DFT results

Compound; Space group; Case; Theory; Remark; Result; experimental value
La3BiO3; C2/m; -; DFT-r2SCAN; -; "unit-cell edge length a 13.92 Å; lattice constant b 4.162 Å; c-axis length 12.39 Å; D_calc 7.111 g/cm³; average nearest-neighbour interatomic distance 2.505 Å; angle between the a and c axes of the conventional cell 118.8 degrees"; -
AlB2-type HfB2; P6/mmm; Mn substituting for Hf, 1 in 8; DFT-r2SCAN; -; "unit-cell edge length a 3.123 Å; c-axis length 3.466 Å; ⟨dNN⟩ (dopant site, 12-fold coordination) 2.491 Å; lattice volume change on a per-atom basis -1.274 %"; -
ScInN2; C2/c; C_N defect (next to 3 In and 3 Sc), substitution level 1/16; DFT-r2SCAN; -; "unit-cell edge length a 11.25 Å; lattice constant b 6.467 Å; c-axis length 5.636 Å; ⟨dNN⟩ (dopant site, 6-fold coordination) 2.306 Å; lattice volume change on a per-atom basis 0.733 %"; -
In3Ga4P3As4; R3m; -; DFT-r2SCAN; -; "unit-cell edge length a 4.073 Å; c-axis length 70.24 Å"; -
BaAu12; C2/m; In_Au defect (site 2 of 3), substitution level 1/24; DFT-r2SCAN; -; "unit-cell edge length a 11.17 Å; lattice constant b 9.556 Å; c-axis length 5.688 Å; ⟨dNN⟩ (dopant site, 14-fold coordination) 3.178 Å; lattice volume change on a per-atom basis 0.943 %"; -
Mo3C2Si; P63/mmc; W substituting for Mo (6-fold site), 1 in 24; DFT-r2SCAN; doubtful: the cells may differ in a second way, such as a distortion that only some of them made, so their differences needn't come from the stated change; "unit-cell edge length a 3.096 Å; c-axis length 17.26 Å; ⟨dNN⟩ (dopant site, 6-fold coordination) 2.163 Å; lattice volume change on a per-atom basis -0.156 %"; -
CaBiAsO6; P312; -; DFT-r2SCAN; -; "unit-cell edge length a 5.215 Å; c-axis length 5.034 Å; D_calc 5.883 g/cm³; average nearest-neighbour interatomic distance 1.942 Å; mean separation ⟨d⟩ between calcium and its 6 closest neighbors 2.405 Å"; -
Ti2CSi MAX phase; -; -; DFT-r2SCAN; -; "unit-cell edge length a 3.048 Å; c-axis length 12.79 Å"; a = 3.047, c = 12.804 Å (powder XRD)